Q: What does DFT (PBEsol) give for brownmillerite Ba₂In₂O₅ (+2% uniaxial strain along [100], other dimensions held)?
A: The E_strain is 2.755 meV atom⁻¹ and the σ (uniaxial, tension positive) is 2.907 GPa.

Q: What does DFT (r2SCAN) give for InGa₂N₃ (indium gallium nitride) in No. 156?
A: The G_VRH is 82.33 GPa, the modulus of elasticity (Hill average) is 212.5 GPa, the C11 is 296.8 GPa, the C12 is 107.0 GPa and the C13 is 89.85 GPa.

Q: What does PET-OMat-S+D3(BJ) (machine-learned potential) give for InTaCl₈ (indium tantalum chloride) in No. 3?
A: The ΔE_f is -1.50 eV atom⁻¹.

Task: estimate the DFT (r2SCAN) result for Ga2AlP2As in P3m1.
Answer: orientationally averaged effective hole mass (harmonic average) 0.211 m_0

Q: What does SevenNet-l3i5 (machine-learned potential) give for a nanosheet of SnHgSe₂ (tin mercury selenide)?
A: The ΔE_f is -0.20 eV atom⁻¹.

Task: estimate the GW (G0W0 from PBE) result for Al₂AsSb in No. 160 (+1.5% biaxial strain in the (0001) plane) (remark: doubtful: the k-mesh, or the interpolation on it, may be too coarse).
Answer: calculated electronic band gap 1.02 eV

Q: What does GFN1-xTB (tight binding) give for As₂Ga₄PSb in No. 38?
A: The V/N is 24.8 Å3/atom.

Task: estimate the r2SCAN+D3(BJ) result for SSe₃Sn₂ in No. 187 (on the lattice of W2SSe3).
Answer: mean nearest-neighbour distance 2.668 Å and Sn-site bond length averaged over the 6 nearest neighbours 2.669 Å

Q: What does DFT (PBE) give for BeP₂SSc₂ in No. 187?
A: The ΔE_f is -0.93 eV atom⁻¹.

Task: estimate the PET-MAD-S 1.6 (machine-learned potential) result for B₃O₁₀SbZn₄ in No. 8 (+1% uniaxial strain along [100]).
Answer: V/N 11.0 Å3/atom

Q: What does DFT (PBE) give for AlBrCuN in No. 24 (remark: doubtful: it includes the strain energy of another functional's geometry)?
A: The ΔE_f is -0.53 eV atom⁻¹.

Q: What does GFN1-xTB (tight binding) give for GeSi in No. 156?
A: The V/N is 23.1 Å3/atom.

Task: estimate the SevenNet-0 (machine-learned potential) result for MnFeCo3Ni3 in R-3m (+1.6% biaxial strain in the (0001) plane).
Answer: V/N 11.3 Å3/atom

Q: What does PBE+D3(BJ) give for Cu3Ti-type Cu₃Sn (-2% uniaxial strain along [001])?
A: The DOS near E_F (about ±0.2 eV) is 0.260 states/eV per atom.

Task: estimate the HSE06@PBE result for Se₃TeW₂ in No. 31.
Answer: calculated electronic band gap 1.22 eV

Task: estimate the optB86b-vdW result for Pb₃Ti₂SnO₉ (lead titanium tin oxide) in No. 8 (+4.5% shear strain between [001] and [010]).
Answer: calculated smallest direct gap 2.492 eV

Task: estimate the hybrid DFT (HSE06) result for Mn2OTe in P-6m2.
Answer: calculated electronic band gap 0.00 eV

Measurements on unstrained InSe (gamma-rhombohedral, R3m) find a hole mass of 0.17 m_e (along c, quoted measured value from earlier work).
Task: estimate the PBE+D3(BJ) result for 3R-InSe (-0.8% uniaxial strain along [11-20]).
Answer: orientationally averaged effective hole mass (harmonic average) 0.116 m_0, E_strain 0.318 meV atom⁻¹ and σ (uniaxial, tension positive) -0.433 GPa

In the lab, unstrained GeS (Pnma) shows a volume of 20.54 Å³/atom (diffraction).
Q: What does DFT (LDA) give for orthorhombic GeS in No. 62 (+1.2% biaxial strain in the (100) plane)?
A: The V/N is 19.3 Å3/atom.

Task: estimate the DFT (PBEsol) result for SnGe2Si3N8 in C2 (+1% biaxial strain in the (001) plane) (remark: doubtful).
Answer: orientationally averaged effective hole mass (harmonic average) 1.387 m_0

Q: What does RPBE give for GeO₄Zr in No. 119?
A: The calculated electronic band gap is 2.79 eV.

Q: What does hybrid DFT (HSE06) give for Hf₂ZrTiO₈ (hafnium zirconium titanium oxide) in No. 35 (-3% uniaxial strain along [100], other dimensions held)?
A: The calculated electronic band gap is 4.26 eV.

Task: estimate the SevenNet-l3i5+D3(BJ) (machine-learned potential) result for Ga₂O₅Si in No. 58 (+1% biaxial strain in the (010) plane, other dimensions held).
Answer: E_strain 2.238 meV atom⁻¹ and direction-averaged in-plane stress σ_ip (positive for tension) 2.947 GPa

Task: estimate the GFN1-xTB (tight binding) result for PtS in P42/mmc (+1% biaxial strain in the (100) plane) (remark: without LO-TO splitting).
Answer: top zone-centre optical mode 367 cm-1

Q: What does HSE06@PBE give for GeO₆Si₂ in No. 5 (-2.25% biaxial strain in the (100) plane, other dimensions held)?
A: The calculated smallest direct gap is 6.515 eV.

Q: What does rev-vdW-DF2 give for MoReS₂Se₂ in No. 187?
A: The V/N is 19.4 Å3/atom.

Q: What does DFT (PBEsol) give for BaPb2Sn3O9 in P4/mmm (+1% biaxial strain in the (001) plane)?
A: The conduction-band effective mass is 0.17 m_0.

Q: What does optB88-vdW give for TiHf₂NbO₈ (titanium hafnium niobium oxide) in No. 35?
A: The V/N is 12.0 Å3/atom.

Q: What does DFT (PBE) give for CN₂Nb₄ in No. 139?
A: The DOS near E_F (about ±0.2 eV) is 0.468 states/eV per atom.

Q: What does MACE-MPA-0 (machine-learned potential) give for MgZnO2 in P3m1 (+0.5% biaxial strain in the (0001) plane)?
A: The E_strain is 0.387 meV atom⁻¹ and the direction-averaged in-plane stress σ_ip (positive for tension) is 1.004 GPa.

Q: What does PBE0 give for Ge₂SiSn in No. 8?
A: The calculated electronic band gap is 1.31 eV.

Q: What does DFT (PBEsol) give for PtPd₅Si₃ (platinum palladium silicide) in No. 38?
A: The cell length a is 3.519 Å, the lattice parameter b is 11.10 Å, the lattice parameter c is 6.449 Å, the mass per unit volume is 10.70 g cm⁻³ and the mean nearest-neighbour distance is 2.443 Å.